r2SCAN+rVV10 gives the (101) surface of CuInSiTe4 (I-4) a surface energy σ of 0.49 J/m².

DFT-HSE06 gives gallium vanadate (I-4, no. 82) a calculated E_g^dir of 5.25 eV and a calculated band gap in the presence of spin-orbit coupling of 4.98 eV.

DFT-r2SCAN gives BaFeF4 (Cmc21, no. 36) a cell volume per atom of 15.1 A^3/atom. In the lab, BaFeF4 (Cmc21) shows a volume of 15.33 Å³/atom (diffraction).

r2SCAN+rVV10 gives a neutral S vacancy in InGeS3 (P-31m) a vacancy-induced change in total magnetic moment of 0.00 Bohr magnetons.

r2SCAN+U predicts that interstitial Li in BaNiO2 (Cmcm) has a single-atom lithium binding energy in the host of -0.02 eV, an insertion voltage for a single Li atom of -0.02 V, a relaxation volume of one Li interstitial of 6.8 Å³ and a Li-induced change in net cell magnetic moment (one atom added) of 1 Bohr magnetons.

PET-MAD gives HfTaN (P4/nmm, no. 129) (temperature: 1600) a maximum minus minimum axial CTE (300–1600 K, uMLIP MD) of 5.8 10⁻⁶/K.

DFT-r2SCAN predicts that interstitial F in Gd2W4O15 (P21/c) has a single-atom fluorine binding energy in the host of 0.90 eV, a relaxation volume of one F interstitial of -3.4 Å³ and a F-induced change in net cell magnetic moment (one atom added) of 1 Bohr magnetons.

r2SCAN+U gives double perovskite Sr2CoTeO6 a modulus of rigidity (G) of 57 GPa and a Young's modulus of elasticity of 151 GPa.